At the r²SCAN+rVV10 level, TiTaS4 in C2/m shows a crystal density of 5.10 g/cc, an energy relative to the most stable decomposition products of -5 meV atom⁻¹, an E_coh of 5.63 eV/atom and a N(EF) of 0.37 per eV per atom.

At the r²SCAN level, LiAg2VO4 in Pmn21 shows a crystal density of 5.32 g/cc, an energy relative to the most stable decomposition products of 24 meV atom⁻¹ and an E_coh of 4.59 eV/atom.

At the Tsu-Esaki tunnelling with the PBEsol/HSE06 barrier and PBEsol band mass level, TiN/HfO2 (2.9 nm)/SiO2 (0.4 nm) with 1 Al and 1 Y in the cap plane and 1 Pt and 1 Ru in the contact plane shows a log10 gate leakage of -8.45 A/cm².

At the RPBE level, the (10-12) facet of BaPdZn in P63/mmc shows a RPBE ΔE_ads(*N) of 0.65 eV.

According to r²SCAN, BaNi2Zn in R-3m has a crystal density of 6.44 g/cc, an energy relative to the most stable decomposition products of -6 meV atom⁻¹, an E_coh of 3.35 eV/atom and a N(EF) of 0.64 per eV per atom.

According to r²SCAN solubilities by mass action, with pair-diffusion equations, Ge (top layer: 60 nm, [As] = 4×10¹⁹ cm⁻³, substrate: [Al] = 1×10¹⁷ cm⁻³, anneal: 0.03 s at 800 °C) has a surface concentration of electrically active dopant of 2.93 10¹⁹ cm⁻³.

In the lab, SrHBr (P4/nmm) shows a volume of 21.99 Å³/atom (diffraction). According to r²SCAN, SrHBr in P4/nmm has an atomic volume of 22 Å³/atom.

According to r²SCAN, Gd4Ru3Pd in Im-3m has a total magnetic moment per atom of 3.5 Bohr magnetons per atom.

At the r²SCAN level, Li6SnGe2O9 in C2 shows a formation energy of -2.1 eV/atom.

According to PBEsol, HfO2: monoclinic HfO2 with 1 O and 4 H added, in charge state +2, structure e87538 has a net change in energy since the start of -0.45 eV.

At the r²SCAN level, BeCd3 in P63/mmc shows an atomic volume of 19 Å³/atom.

At the GGA-PBEsol level, Pb in Ir at 770 °C shows a vacancy–solute binding energy of 0.809 eV, a lattice relaxation volume of the solute of 7.14 Å^3 and an attempt frequency of 1.91 THz.

According to r²SCAN+rVV10, the (0001) facet of CsLaPt4 in R-3m has a workfunction of 1.9 eV.

According to r²SCAN, the (0001) facet of LiAc4AsTe4 in R-3m has a surface formation energy of 0.2 J/m^2.

According to r²SCAN, Ac2OsSiAs in P4/nmm has a formation energy of -1.0 eV/atom.

At the r²SCAN+rVV10 level, Pt5Au in P4/mmm shows an atomic volume of 15 Å³/atom.